With HSE06+D3, we obtain for GaTeI (Pnnm, no. 58) a computed direct gap E_g^dir of 2.43 eV, a density of 5.48 g/cc and an E_compound − E_competing phases of -30 meV/atom. In experiments on GaTeI (phase not stated), the density is 4.75 g/cm³.
With r²SCAN, we obtain for sodium hydrosulfide (R3m, no. 160) a computed direct gap E_g^dir of 3.91 eV.
Calculations on CaYAgS3 (R3m) with r²SCAN yield a computed direct gap E_g^dir of 2.42 eV.
With HSE, we obtain for In₄SiS₄ (I-4, no. 82) a computed direct gap E_g^dir of 2.13 eV.
With HSE, we obtain for BaMn2Sb2 (I4/mmm) a computed direct gap E_g^dir of 1.08 eV. Experimentally, it has a band gap of 0.41 eV (tetragonal ThCr2Si2-type, four-probe electrical resistivity).
With HSE, we obtain for bismuth arsenate (P4/nbm, no. 125) a computed direct gap E_g^dir of 2.86 eV and a computed band gap including spin-orbit coupling of 2.37 eV.
With HSE, we obtain for rutile tin dioxide (P4₂/mnm, no. 136) a computed direct gap E_g^dir of 2.93 eV, a computed band gap including spin-orbit coupling of 2.94 eV, a density of 6.94 g/cc and an E_compound − E_competing phases of -459 meV/atom. In the lab, it shows a band gap of 3.5 eV (n-type electrode), a band gap of 3.5 eV (approximate) and a density of 6.9 g/cm³ (cassiterite, average for mineral).
Calculations on Hg₂SeBr₂ (I-4m2, no. 119) with HSE06+D3 yield a computed direct gap E_g^dir of 1.31 eV, a density of 6.91 g/cc and an E_compound − E_competing phases of 60 meV/atom.
With HSE, we obtain for Sr3SnS4 (R3m) a computed direct gap E_g^dir of 1.63 eV.
With HSE, we obtain for NaMgBi (P4/nmm, no. 129) a computed direct gap E_g^dir of 0.74 eV.
Calculations on Cs₂HgTiCl₆ (Fm-3m, no. 225) with HSE yield a computed direct gap E_g^dir of 1.33 eV.
Calculations on MgSnTeO₆ (P312, no. 149) with GGA-PBE yield a computed direct gap E_g^dir of 0.80 eV.